Simulation summary

[SCAN] Os2AlInO8 (P-1): net magnetic moment = 0.2 μB/atom
[EAM (force field)] Zr4FeAg (P4/mcc) (remark: doubtful: it relaxed to a cell whose proportions differ from the given one's by over 8%): bulk modulus = 111 GPa
[HSE] CaScSe2 (P4/nmm, #129), (100) face, film thickness 9.9 Å (remark: doubtful: it includes the strain energy of another functional's geometry): surface energy = 0.8 J/m2
[BEEF-vdW] Sc5Ru (P-1): theoretical band gap = 0.0 eV
[HSE] RuAl2 (I4/mmm, #139), (101) face, film thickness 5.9 Å: theoretical band gap = 0.0 eV; vs experiment: bulk RuAl2 (Fddd): band gap = 0.3 eV (polycrystal, 95% dense, Arrhenius fit of resistivity above 500 K)
[r²SCAN] Rh3BSn (I4/mcm, #140), (100) face, film thickness 8.6 Å: surface energy = 1.7 J/m2
[GGA-PBEsol] K4ICl3 (Pm-3m, #221): mean electron effective mass = 0.41 m_e
[HSE] Ca3SiO (Imma, #74), substitutional P on the Si site, sublattice concentration 1/8 (remark: doubtful): substitution energy = -0.7 eV
[r²SCAN] Rb2AgVSe4 (Fddd), (100) surface, 4.4 Å film: mean distance to the nearest neighbour = 2.663 Å, distance between the film's outermost nuclei = 4.553 Å, shortest distance between two atoms = 2.291 Å
[MS0] TlO4Br (Pnma, #62), (001) face, film thickness 3.8 Å: ionization energy = 7.8 eV
[r²SCAN+SOC] Hf6PdIn2 (P-62m, #189), neutral H at an interstitial site, calculated in a cell of 27 atoms: density of states within about 0.4 eV of the Fermi level = 0.796 states/eV per atom
[r²SCAN-L] SrPt5Sb (P-1, #2), neutral Sb vacancy, calculated in a cell of 42 atoms: density of states within about 0.4 eV of the Fermi level = 0.676 states/eV per atom